Calculated properties

Experiment gives LaSe2 (P21/c) a band gap of 1.06 eV (film, optical transmission). We ran DFT-HSE06 on a S-for-Se substitution (S_{Se}) (next to 4 La and 1 Se) in monoclinic lanthanum selenide LaSe2 in C2/m (substitution level 1/16) and found that its calculated maximum gap around the Fermi energy is 2.033 eV and its calculated HOMO-LUMO gap is 2.033 eV.

When a neutral Te vacancy (V_{Te}) (site 2 of 3) in monoclinic magnesium tin telluride MgSn4Te5 in C2/m (30-atom supercell) is calculated with DFT-HSE06, the calculated maximum gap around the Fermi energy is 0.326 eV and the calculated HOMO-LUMO gap is 0.326 eV.